Computed values

Q: What does GGA-PBE give for CrTaC2 in #123?
A: The D_calc is 10.31 g/cm³, the average distance from each atom to its closest neighbor is 2.168 Å, the lattice parameter a is 3.089 Å, the c-axis length is 4.336 Å and the avg. NN distance at the Cr site (6 neighbors) is 2.179 Å.

Q: What does GGA-PBE give for La3V4Ir4 in #217?
A: The net magnetic moment μ is 0.0 Bohr magnetons per atom.

Task: estimate the AM05 result for L11 NiCu in #166 (remark: doubtful: it includes the strain energy of another functional's geometry).
Answer: formation energy from the elements 0.0 eV per atom

Q: What does GGA-PBEsol give for RhPd in #123 (uniaxially strained by -3.6% along [110], zero transverse strain)?
A: The lowest Γ-point phonon frequency excluding acoustic modes (imaginary reported as negative) is 171.8 1/cm.

Q: What does GGA-PBE give for InAuSb2 in P-4m2 (remark: without LO-TO splitting)?
A: The highest optical phonon frequency at Γ is 153 1/cm.

Task: estimate the GGA-PBE result for hcp molybdenum.
Answer: DOS within ~0.2 eV of E_F 1.368 states/eV per atom, mean Fermi speed 4.926 10⁵ m/s and E − E_bcc 435.3 meV/atom

Experiment gives Cu2CoSnS4 (I-42m) a volume of 19.63 Å³/atom (diffraction).
Task: estimate the PET-OMat-S (machine-learned potential) result for Cu2CoSnS4 (copper cobalt tin sulfide) in #42.
Answer: volume per atom 20 Å^3/atom

When unstrained CoPt (P4/mmm) is measured, the volume is 13.34 Å³/atom (diffraction).
Q: What does GGA-PBEsol give for L11 CoPt (under uniaxial strain of -3% in the [0001] direction)?
A: The volume per atom is 13 Å^3/atom.